We ran HSE06 on Ti2CSb (P63/mmc, hexagonal) and found that its volume is 14.6 Å^3/atom.

We ran PBEsol on Hg4ZnSeTe4 (R3m, rhombohedral) (+0.5% uniaxial strain along [0001]) and found that its volume is 32.2 Å^3/atom.

We ran PET-OMAD-S (machine-learned potential) on ZrIr2Au (P4/mmm, tetragonal) and found that its volume is 15.8 Å^3/atom.

When TaRhAu (I4mm, tetragonal) is calculated with LDA, the volume is 15.7 Å^3/atom.

We ran PBEsol on In4AlP4As (R3m, rhombohedral) (+1% biaxial strain in the (11-20) plane) and found that its volume is 25.2 Å^3/atom.

When CsRbPtH4 (I-4m2) (+2% uniaxial strain along [100]) is calculated with r²SCAN, the volume is 22.8 Å^3/atom.

When Mn2Fe2PtNi3 (C2/m, monoclinic) is calculated with r²SCAN, the volume is 12.4 Å^3/atom.

We ran HSE06 on TlGaF6 (R-3, rhombohedral) and found that its volume is 14.3 Å^3/atom.

We ran rVV10 on VSn4S10 (P-3m1, trigonal) and found that its volume is 22.5 Å^3/atom.

When CuInTe2 (Pmn21) (+3% biaxial strain in the (001) plane) is calculated with PET-OMAD-S (machine-learned potential), the volume is 30.3 Å^3/atom. In the lab, unstrained CuInTe2 (I-42d) shows a volume of 29.33 Å³/atom (diffraction).

When LaAu2ZnSb (P4/nmm) is calculated with r²SCAN, the volume is 22.7 Å^3/atom.

When Al2TiO5 (Pnnm) is calculated with r²SCAN, the volume is 11.7 Å^3/atom.